Calculations on a sheet of MoSTe (+1.5% biaxial strain in its plane) with HSE06@PBE yield a theoretical Eg of 1.51 eV.

With r2SCAN meta-GGA, we obtain for GeSi5C5Sn (space group Pm, no. 6) a theoretical Eg of 0.00 eV.

Calculations on Sc2O2Se (space group I4/mmm, no. 139) (at 6 GPa) with r2SCAN meta-GGA yield a theoretical Eg of 1.66 eV.

With r2SCANh, we obtain for PbSnSSe (space group R3m, no. 160) (+0.8% biaxial strain in the (0001) plane) (remark: doubtful: the step to a band edge, which was taken from another method's bands, may not hold here) a theoretical Eg of 0.00 eV.

With r2SCAN meta-GGA, we obtain for Li2AgBi (space group Cmcm, no. 63) a theoretical Eg of 0.38 eV.

Calculations on Sr2SnZrO6 (space group Amm2) with HSE06@PBE yield a theoretical Eg of 3.99 eV.

Experimentally, AlGa2N3 (alloy, P63mc) has a band gap of 4.09 eV (film, photoluminescence peak). With DFT-LDA, we obtain for AlGa2N3 (space group Fmm2) a theoretical Eg of 1.20 eV.

With B3LYP, we obtain for Hf3S4Se2 (space group P-3m1, no. 164) (P-3m1 order with 17% unlike pairs) a theoretical Eg of 1.22 eV.

Calculations on Sr2ZrHfO6 (space group Amm2) (at 6 GPa) with HSE06@PBE yield a theoretical Eg of 5.43 eV.

Calculations on CrFeNi2 (space group Pmmm, no. 47) (+1.6% biaxial strain in the (001) plane) with AM05 yield a theoretical Eg of 0.00 eV.

Calculations on In2Ga2Sb3F3 (space group R3, no. 146) with DFT-LDA yield a theoretical Eg of 0.00 eV.

In experiments on Si0.5Ge0.5 (alloy, amorphous), the optical gap is 1.43 eV (film, hydrogenated a-Si,Ge:H, about 50 at.% Ge, magnetron sputtered, Tauc plot). With HSE06@PBE, we obtain for ordered Si0.5Ge0.5 (space group R-3m, no. 166) (+1.5% uniaxial strain along [0001]) a theoretical Eg of 0.87 eV.

With GW (G0W0 from LDA), we obtain for WMoS3Te (space group P3m1, no. 156) a theoretical Eg of 0.72 eV.

With DFT (PBE), we obtain for an atomically thin sheet of HfSnS4 a theoretical Eg of 0.35 eV.

In the lab, ZnSnSb2 (I-42d) at ambient pressure shows a band gap of 0.4 eV. With r2SCANh, we obtain for zinc tin antimonide (space group I-42d, no. 122) (at 1 GPa) a theoretical Eg of 0.71 eV.

Calculations on ZrNbMo2N4 (space group P2/m, no. 10) (-1.5% biaxial strain in the (001) plane) with r2SCAN meta-GGA yield a theoretical Eg of 0.00 eV.

Calculations on TaWC2 (space group P4/mmm, no. 123) (+1.2% biaxial strain in the (001) plane) with r2SCAN meta-GGA yield a theoretical Eg of 0.00 eV.

Calculations on Li4AsH (space group I4_1/a, no. 88) (-2.25% uniaxial strain along [001]) with r2SCAN+D3(BJ)-ATM yield a theoretical Eg of 1.30 eV.

In the lab, PtSi (phase not stated) shows a band gap of 0 eV (metallic, no gap). Calculations on platinum monosilicide (space group P2_13, no. 198) with WC yield a theoretical Eg of 0.00 eV.

Measurements on unstrained GaSe (hexagonal, P63/mmc) find a band gap of 2.04 eV. With HSE06@PBE, we obtain for β-gallium monoselenide (space group P6_3/mmc, no. 194) (+2% biaxial strain in the (0001) plane, other dimensions held) a theoretical Eg of 1.16 eV.

Experimentally, KBr (Fm-3m) has a band gap of 7.4 eV (rock salt, mostly low-temperature values). With optB88-vdW, we obtain for rock-salt potassium bromide (space group Fm-3m, no. 225) a theoretical Eg of 4.57 eV.

With HSE06@PBE, we obtain for ordered Mg0.75Cd0.25O (space group Pm-3m, no. 221) (at 4.5 GPa) a theoretical Eg of 2.78 eV.

With DFT (PBE), we obtain for YSc2In2N5 (space group Immm, no. 71) a theoretical Eg of 1.12 eV.

With DFT (PBE), we obtain for PtPdSi2 (space group P2_1/m, no. 11) (-1.2% uniaxial strain along [001]) a theoretical Eg of 0.00 eV.